Computed values

At the r²SCAN+rVV10 level, Cm2SiI2 (P-3m1, no. 164) shows a volume of 33.7 Å³/atom. At the r²SCAN+rVV10 level, C26H22Bi2Br6S4 (P-1, no. 2) shows a volume of 13.6 Å³/atom. According to r2SCAN meta-GGA, Hf4GaSb (P4/mcc, no. 124) has a volume of 20.7 Å³/atom. According to r²SCAN+U, SrCu3Zr4O12 (Im-3, no. 204) has a volume of 11.9 Å³/atom. At the r2SCAN meta-GGA level, YbOs2Al10 (Cmcm, no. 63) shows a volume of 16.1 Å³/atom. In experiments on YbOs2Al10 (Cmcm), the volume is 16.24 Å³/atom (293 K, diffraction). According to r2SCAN meta-GGA, Fe3Co5 (Im-3m) has a volume of 11.3 Å³/atom. According to r2SCAN meta-GGA, HfTiNbRh (P4mm) has a volume of 17.2 Å³/atom. At the r2SCAN meta-GGA level, KSO2Cl (P21) shows a volume of 23.1 Å³/atom. At the r2SCAN meta-GGA level, Ca2Ni2Sn (C2/c, no. 15) shows a volume of 20.7 Å³/atom. According to r2SCAN meta-GGA, Y2Ir4GaSn3 (P-4m2, no. 115) has a volume of 20.3 Å³/atom. At the r2SCAN meta-GGA level, NbNi4In (Cmcm, no. 63) shows a volume of 13.6 Å³/atom. At the r2SCAN meta-GGA level, Y2CuAgSn2 (Pm, no. 6) shows a volume of 23.8 Å³/atom. According to r2SCAN meta-GGA, Hf4Ga2CN (P-3m1, no. 164) has a volume of 15.8 Å³/atom. At the r2SCAN meta-GGA level, TiMn3Pd12 (P4/mmm, no. 123) shows a volume of 14.8 Å³/atom. At the r²SCAN+rVV10 level, KLaTiS4 (P21/m) shows a volume of 26.6 Å³/atom. At the r²SCAN+rVV10 level, Ag3BrCl4 (Cc, no. 9) shows a volume of 24.4 Å³/atom. At the r²SCAN+rVV10 level, AgIn2Se4 (P-42m, no. 111) shows a volume of 27.9 Å³/atom. At the r²SCAN+U level, BaLaCoNbO6 (P1) shows a volume of 13.2 Å³/atom. At the r2SCAN meta-GGA level, Na2MgThS4 (P2/m, no. 10) shows a volume of 22.6 Å³/atom. According to r²SCAN+rVV10, Sr2La4Bi3N2 (I4/mmm) has a volume of 30.4 Å³/atom. At the r²SCAN+rVV10 level, LiCdInSe3 (Cm, no. 8) shows a volume of 26.6 Å³/atom. According to r2SCAN meta-GGA, Sr2CePuN4 (P2/m, no. 10) has a volume of 16.8 Å³/atom. According to r²SCAN+U, Ba3FeRu2O9 (P63mc) has a volume of 13.4 Å³/atom. At the r2SCAN meta-GGA level, Na2ReO3 (P63/mcm, no. 193) shows a volume of 13.5 Å³/atom. At the r²SCAN+U level, Sr11LaFe6Mo6O36 (P1, no. 1) shows a volume of 12.4 Å³/atom. According to r²SCAN+rVV10, KLiReBr6 (P-31c) has a volume of 30.8 Å³/atom. According to r²SCAN+rVV10, CaPu2Br6 (C2/m, no. 12) has a volume of 32.0 Å³/atom. According to r²SCAN+rVV10, Sr3Cu2Zn2Bi4 (P-3m1, no. 164) has a volume of 27.8 Å³/atom. According to r2SCAN meta-GGA, λ-LaBO3 has a volume of 12.4 Å³/atom. Experiment gives it a volume of 12.39 Å³/atom (296 K, diffraction). According to r2SCAN meta-GGA, K2RhO3 (P63/mcm, no. 193) has a volume of 14.4 Å³/atom. According to r²SCAN+rVV10, LaIrI (P-3m1, no. 164) has a volume of 31.8 Å³/atom. According to r2SCAN meta-GGA, Ti4FeSi (P4/mcc) has a volume of 15.4 Å³/atom.